Crystal; Space group; System; Theory; Remark; Result; expt.
SnGe3Si6; Imm2, no. 44; -; BEEF-vdW; doubtful: the gap is so narrow that the bands may be inverted; mean electron effective mass 0.28 electron masses; -
BaAg2S2; I4/mmm; -; WC; -; volume 21.7 Å³ per atom; BaAg2S2 (P-3m1): volume 23.97 Å³/atom (diffraction)
Ir3PtAl4; Pmmm; -; N12; -; volume 13.6 Å³ per atom; -
Cr3Ga; Fm-3m, no. 225; -; HSE06; -; calculated band gap 0.00 eV; -
MgCuO2; Cmme, no. 67; -; PBEsol; -; volume 9.3 Å³ per atom; -
BaZnSn; C2/m, no. 12; -; r²SCAN+SOC; -; volume 29.1 Å³ per atom; BaZnSn (P63/mmc): volume 31.37 Å³/atom (diffraction)
ZrNbV2Ge2; P4mm; -; HSE06; -; calculated band gap 0.00 eV; -
Be2Si2P3Sb; C2; -; r2SCAN; -; mean electron effective mass 0.29 electron masses; -
Lu4S3O4; Amm2, no. 38; -; SevenNet-0+D3(BJ) (machine-learned potential); -; volume 15.6 Å³ per atom; -
AlB3P2As2; P3m1; +2% biaxial strain in the (0001) plane, other dimensions held; revTPSS; -; density of states within about 0.2 eV of the Fermi level 0.096 states/eV per atom; -
Ta2NbMoP4; P3m1, no. 156; -; r²SCAN+SOC; -; volume 15.5 Å³ per atom; -
BaZrO3; R-3; -; r²SCAN+D3(BJ); -; "mean electronic relative permittivity 3.937; long-wavelength refractive index (mean over directions) 1.984; birefringence (extraordinary less ordinary index) -0.076"; BaZrO3 (Pm-3m): electronic permittivity 4